## CaMg2PAs in Cm, monoclinic
MS1 results
volume: 22.7 Å³ per atom

## RuAl2 in I4/mmm, tetragonal, [110] axis strained uniaxially by -2.25%
MACE-MPA-0 (machine-learned potential) results
volume: 13.6 Å³ per atom

## C49 zirconium disilicide, -2% biaxial strain parallel to (001)
hybrid DFT (HSE06) results
volume: 16.1 Å³ per atom
measured: unstrained ZrSi2 (Cmcm): volume 16.71 Å³/atom (diffraction)

## CsKBrI in R3m, rhombohedral
DFT (PBEsol) results
volume: 44.6 Å³ per atom

## aluminum selenide (Al2Se3) in Cm, monoclinic
rVV10 results
volume: 23.8 Å³ per atom
measured: Al2Se3 (Cc): volume 24.63 Å³/atom (diffraction)

## TaTi3CN3 in P4mm, tetragonal
PET-OMat-S (machine-learned potential) results
volume: 10.1 Å³ per atom

## Li3Zr3PdPt2Ga3 in Imm2, orthorhombic
DFT (PBEsol) results
volume: 15.4 Å³ per atom

## La2Rh in P-3m1
vdW-DF results
volume: 35.1 Å³ per atom

## GdSnO in C2/m
hybrid DFT (HSE06) results
volume: 21.2 Å³ per atom

## ordered GaAs0.75Sb0.25 in P-4m2, tetragonal
DFT (PBEsol) results
volume: 24.0 Å³ per atom

## V3ZnC2 in P6_3/mmc, hexagonal
DFT (r2SCAN) results
volume: 10.9 Å³ per atom

## HfNbW2N4 in P3m1, trigonal
DFT (r2SCAN) results
volume: 10.6 Å³ per atom

## Ti3Au in P4/mmm, -1% biaxial strain in the (001) plane
DFT (r2SCAN) results
volume: 16.9 Å³ per atom
measured: unstrained Ti3Au (Pm-3m): volume 17.83 Å³/atom (diffraction)

## zinc-blende ZnS in F-43m
Stillinger-Weber (force field) results
volume: 19.7 Å³ per atom
measured: volume 20.51 Å³/atom (diffraction)

## LaRu2Sb2 in I4/mmm, tetragonal
revTPSS results
volume: 21.5 Å³ per atom

## zirconium ditelluride (ZrTe2) in P2_1/m, monoclinic
DFT (PBEsol) results
volume: 27.9 Å³ per atom